## orthorhombic tridymite (silica) in C222_1, (100)-plane biaxial strain: +2%
WC results
theoretical direct band gap: 6.203 eV
experiment: unstrained SiO2 (P42/mnm): optical gap 8.75 eV (single crystal, 290 K, optical absorption threshold)

## MgLaY in I4mm
r²SCAN+SOC results
mean atomic volume: 31.4 Å^3/atom

## CsLiI2 in P4/nmm
DFT-PBEsol results
B_0: 12 GPa

## cadmium diarsenide in I4_122
hybrid DFT (HSE06) results
mean atomic volume: 25.5 Å^3/atom

## CaIn2Si2 in P-3m1
DFT (r2SCAN) results
enthalpy of formation: -0.21 eV/atom

## ScIn3O6 in P-6m2
SCAN+rVV10 results
hole conductivity effective mass (directional harmonic mean): 1.599 m0

## GdFe2 in F-43m
hybrid DFT (HSE06) results
density of electronic states g(E) within roughly 0.2 eV on either side of the Fermi level: 1.020 states/eV per atom
spin polarization near E_F: -77.87 %
largest local magnetic moment (spin contribution): 7.993 μ_B

## ordered Zr0.5Ti0.5S3 in Pm
DD-RSH-CAM results
theoretical direct band gap: 1.675 eV

## Zr6NiIn2 in P-62m
DFT (r2SCAN) results
remark: without LO-TO splitting
ω_max(Γ): 209 cm-1

## PdPtB2 in I-4m2, at 4.5 GPa
r²SCAN-L results
mean atomic volume: 13.4 Å^3/atom

## ordered InAs0.25Sb0.75 in P3m1
DFT (r2SCAN) results
cell parameter a: 4.548 angstrom
c: 14.97 angstrom
crystal density: 5.570 g cm⁻³
mean NN distance: 2.764 angstrom

## CsPbSbBr6 in P312
DFT (r2SCAN) results
remark: without LO-TO splitting
ω_max(Γ): 160 cm-1

## YSbO2S in P3m1
MACE-MPA-0+D3(BJ) (machine-learned potential) results
enthalpy of formation: -2.21 eV/atom

## HgPb2I2Cl2 in Cm
DFT (r2SCAN) results
mean atomic volume: 39.5 Å^3/atom

## YZrCu2 in Fm-3m
rev-vdW-DF2 results
frequency of the lowest Γ-point optical mode (negative values denote imaginary frequencies): 92.85 cm-1

## Ta2WMo2C5 in P3m1
WC results
theoretical E_gap: 0.00 eV

## scandium aluminate in R3c
RPA@r²SCAN results
enthalpy of formation: -3.58 eV/atom

## V3PdCu in Fmm2
hybrid DFT (HSE06) results
density of electronic states g(E) within roughly 0.4 eV on either side of the Fermi level: 0.598 states/eV per atom

## CuGaTeSe in Cc
DFT (r2SCAN) results
transverse elastic wave velocity in the polycrystal: 2.281 km s⁻¹
Debye temperature from elastic wave velocities: 260.9 K

## TiSiC2 in P-4m2, at 10 GPa
DFT (r2SCAN) results
frequency of the lowest Γ-point optical mode (negative values denote imaginary frequencies): 271.6 cm-1
average lattice thermal conductivity at room temperature: 101.5 W/(m K)
lattice thermal conductivity perpendicular to the c axis at room temperature: 123.3 W/(m K)
average lattice thermal conductivity of the isotopically pure crystal at room temperature: 111.8 W/(m K)

## BaGa3In in I4mm
DFT-PBEsol results
mean atomic volume: 23.8 Å^3/atom

## SrCdAsI in R-3m
HSE06+D3(BJ) results
theoretical direct band gap: 1.588 eV
hole conductivity effective mass (directional harmonic mean): 0.330 m0

## PbCdSn2Se4 in P2/m, uniaxially strained by +1.5% along [100], zero transverse strain
DFT (r2SCAN) results
remark: without LO-TO splitting
ω_max(Γ): 151 cm-1

## cubic copper nitride, uniaxial strain ∥ [111]: +3%
hybrid DFT (HSE06) results
remark: without LO-TO splitting
ω_max(Γ): 665 cm-1
experiment: Cu3N (cubic anti-ReO3, Pm-3m): highest zone-centre phonon 629.1 cm⁻¹ (film, FTIR reflectivity and transmissivity)